Simulation summary

Task: estimate the non-SCC DFTB (tight binding) result for β-silicon carbide (at p = 10 GPa).
Answer: volume 10.1 Å³ per atom
Experiment gives SiC (F-43m) at ambient pressure a volume of 10.35 Å³/atom (diffraction).

Task: estimate the PET-OMat-S+D3(BJ) (machine-learned potential) result for InGaSeTe (P-6m2).
Answer: volume 29.5 Å³ per atom

Task: estimate the PET-OMat-S+D3(BJ) (machine-learned potential) result for In2AlGa3N6 (#157) ([1-100] axis strained uniaxially by -3%).
Answer: volume 12.4 Å³ per atom

Q: What does PBEsol give for CuCrO2 (cuprous chromite) (#12) (at p = 20 GPa)?
A: The volume is 9.3 Å³ per atom.
As measured, CuCrO2 (R-3m) at ambient pressure has a volume of 10.91 Å³/atom (diffraction).

Task: estimate the PBE result for Al2In3As4P (#160).
Answer: volume 26.4 Å³ per atom

Task: estimate the PBE result for fluorite-type chromium dihydride (remark: not the ground state).
Answer: volume 5.8 Å³ per atom

Task: estimate the SevenNet-0 (machine-learned potential) result for HfZr3N4 (Cmmm).
Answer: volume 12.2 Å³ per atom

Q: What does r²SCAN give for MgAl2O4 (magnesium aluminum oxide) (#139)?
A: The volume is 9.8 Å³ per atom.
Experiment gives MgAl2O4 (Fd-3m) a volume of 9.45 Å³/atom (diffraction).